Simulation summary

Calculations on ordered Hf0.5Ti0.5Te2 (C2/m, no. 12) with rVV10 yield a density of states N(E) averaged over approximately EF ± 0.4 eV of 0.489 states/eV per atom and a total energy with respect to the P2/m-ordered phase of -0.502 meV per atom.
Calculations on TaNbSSe3 (P-3m1) (at 8 GPa) with HSE06+D3(BJ) yield a density of states N(E) averaged over approximately EF ± 0.4 eV of 0.565 states/eV per atom, an isotropic shear modulus μ (Hill approximation) of 28.79 GPa, a Hill-averaged Young's modulus of 79.50 GPa, a C11 of 230.3 GPa, a C12 of 85.04 GPa and a C13 of 46.92 GPa.
Calculations on In2Ga4AsPSb4 (Cm) (on the lattice of In2Al4AsPSb4) with GGA-PBEsol yield a density of states N(E) averaged over approximately EF ± 0.4 eV of 0.111 states/eV per atom.
Calculations on GaAg2O4 (I4_1/a, no. 88) with rMS-RPBEl (remark: doubtful: the average over energy may be far from the value at the Fermi level itself, and can even change the other way) yield a density of states N(E) averaged over approximately EF ± 0.4 eV of 0.491 states/eV per atom.
Calculations on Sn3TaSe8 (P-3m1, no. 164) with vdW-DF-cx yield a density of states N(E) averaged over approximately EF ± 0.4 eV of 0.225 states/eV per atom.
Calculations on GaNb15 (Pm-3m, no. 221) with GGA-PBEsol yield a density of states N(E) averaged over approximately EF ± 0.4 eV of 1.119 states/eV per atom.
Calculations on ZnIrCrTi (F-43m, no. 216) (parallel spin alignment) with OFR2 yield a density of states N(E) averaged over approximately EF ± 0.4 eV of 0.367 states/eV per atom, a spin polarisation of the electronic states near the Fermi level of -32.34 % and a largest local spin magnetic moment μ_spin of 3.041 μ_B.
With r²SCAN, we obtain for RuPt (Pmma) a density of states N(E) averaged over approximately EF ± 0.4 eV of 1.460 states/eV per atom.
With GGA-PBEsol, we obtain for Fe2S3N (Pm, no. 6) a density of states N(E) averaged over approximately EF ± 0.4 eV of 0.518 states/eV per atom, a spin polarisation of the electronic states near the Fermi level of -28.45 % and a largest local spin magnetic moment μ_spin of 0.750 μ_B.
With r²SCAN, we obtain for FeCa2O3Cl (P4/nmm, no. 129) ((001) in-plane biaxial strain of +2%) a density of states N(E) averaged over approximately EF ± 0.4 eV of 0.102 states/eV per atom, a spin polarisation of the electronic states near the Fermi level of -44.20 %, a largest local spin magnetic moment μ_spin of 4.008 μ_B, an E_strained − E_unstrained of 6.701 meV per atom and an average in-plane stress (tensile positive) of 3.730 GPa. When unstrained FeCa2O3Cl (P4/nmm) is measured, the ordered moment is 3.89 μB (for Fe, 4 K, neutron powder diffraction).
With HSE, we obtain for Cu2La2S5 (P4_2/m, no. 84) a density of states N(E) averaged over approximately EF ± 0.4 eV of 0.263 states/eV per atom.
Calculations on V3SbRh12 (Im-3m, no. 229) with mBEEF yield a density of states N(E) averaged over approximately EF ± 0.4 eV of 0.633 states/eV per atom.
With OFR2, we obtain for Sn2AuSb3 (Cm, no. 8) (ordered variant in Cm) a density of states N(E) averaged over approximately EF ± 0.4 eV of 0.280 states/eV per atom.
With GGA-PBEsol, we obtain for FeMn5Pt6 (C2/m, no. 12) (remark: not the ground state) a density of states N(E) averaged over approximately EF ± 0.4 eV of 1.024 states/eV per atom, a spin polarisation of the electronic states near the Fermi level of 0.51 % and a largest local spin magnetic moment μ_spin of 3.581 μ_B.
Calculations on Hg3PbTe4 (Amm2, no. 38) (ordered variant in Amm2) with rMS-RPBEl yield a density of states N(E) averaged over approximately EF ± 0.4 eV of 0.228 states/eV per atom.
With LDA+U+SOC, we obtain for Cr2O (Pbcn) (on the lattice of Cr2N) a density of states N(E) averaged over approximately EF ± 0.4 eV of 1.090 states/eV per atom.
Calculations on BiSb3Se6 (C2/c) with r²SCAN yield a density of states N(E) averaged over approximately EF ± 0.4 eV of 0.393 states/eV per atom.
Calculations on V5Ba5O14 (P-3m1, no. 164) with SCAN+rVV10 yield a density of states N(E) averaged over approximately EF ± 0.4 eV of 0.259 states/eV per atom, a spin polarisation of the electronic states near the Fermi level of 95.78 % and a largest local spin magnetic moment μ_spin of 2.036 μ_B.
With r²SCAN, we obtain for PtZnAg8La10 (I4/mmm, no. 139) a density of states N(E) averaged over approximately EF ± 0.4 eV of 0.919 states/eV per atom.
With DFT-LDA, we obtain for Nb4Ga2BC (P312) a density of states N(E) averaged over approximately EF ± 0.4 eV of 0.374 states/eV per atom.
With r²SCAN, we obtain for HgSn2Pb3Te6 (C2/m, no. 12) a density of states N(E) averaged over approximately EF ± 0.4 eV of 0.246 states/eV per atom, an isotropic shear modulus μ (Hill approximation) of 17.65 GPa, a Hill-averaged Young's modulus of 46.53 GPa, an isotropic Poisson ratio (VRH) of 0.318, a longitudinal sound velocity vl (polycrystalline) of 2.933 km/s and a polycrystalline transverse sound velocity of 1.516 km/s.
Calculations on Nb3Se4 (P6_3/m, no. 176) with r²SCAN yield a density of states N(E) averaged over approximately EF ± 0.4 eV of 0.427 states/eV per atom, an isotropic shear modulus μ (Hill approximation) of 47.01 GPa, a Hill-averaged Young's modulus of 117.3 GPa, a C11 of 114.0 GPa, a C12 of 37.91 GPa and a C13 of 62.21 GPa.
With r²SCAN, we obtain for ordered Pt3Te0.5Se3.5 (Cm, no. 8) a density of states N(E) averaged over approximately EF ± 0.4 eV of 0.320 states/eV per atom.
With r²SCAN, we obtain for Zr3Ti3C2N4 (Pmm2) (+1.2% uniaxial strain along [010]) a density of states N(E) averaged over approximately EF ± 0.4 eV of 0.334 states/eV per atom, an E_strained − E_unstrained of 2.350 meV per atom and an applied uniaxial stress (σ > 0 for tension) of 5.487 GPa.